Simulation summary

zinc indium gallium oxide Zn₃InGaO₆ [#160]
functional: PET-OMat-S+D3(BJ) (machine-learned potential)
cell volume per atom: 12.1 Å³ per atom

L21 Ni₂ZnGe
functional: RPBE
DOS near E_F (about ±0.2 eV): 0.556 states/eV per atom
avg. Fermi velocity v_F: 5.579 10⁵ m/s

rubidium indium cobalt fluoride RbIn₂CoF₁₀ [#51]
functional: PBE+U
total magnetic moment per atom: 0.00 Bohr magnetons per atom

cubic CsPbBr3 [Pm-3m], +3% uniaxial strain along [110]
functional: GW (G₀W₀@PBE)
calculated smallest valence-to-conduction band gap at the same k-point: 2.306 eV

AlCu intermetallic [#166]
functional: EAM (force field)
remark: doubtful: it relaxed to a cell whose proportions differ from the given one's by over 8%
cell volume per atom: 14.4 Å³ per atom
experiment: AlCu (C2/m): volume 14.03 Å³/atom (diffraction)

SnSiGe₂O₈ [#2], -0.5% equibiaxial strain in (001)
functional: SevenNet-0 (machine-learned potential)
cell volume per atom: 9.9 Å³ per atom

Ge₃Si [#160]
functional: PET-OMat-S (machine-learned potential)
lowest optical-branch frequency at the BZ center (negative for an imaginary mode): 66.51 cm⁻¹

PtSe2, sheet, +0.75% biaxial strain in its plane
functional: GGA-PBEsol
VBM depth below vacuum: 5.73 eV

Al₂GeSiO₇ [#8]
functional: LDA
calculated energy gap: 4.05 eV

LiRhPtBi intermetallic [#216], under 9 GPa pressure
functional: WC
calculated energy gap: 0.00 eV

hafnium zirconium nitride Hf₄ZrN₅ [#166]
functional: GGA-PBEsol
DOS near E_F (about ±0.2 eV): 0.304 states/eV per atom

gold copper indium oxide AuCuIn₂O₄ [#12], -2.4% axial strain in the [100] direction
functional: MACE-MPA-0+D3(BJ) (machine-learned potential)
cell volume per atom: 14.5 Å³ per atom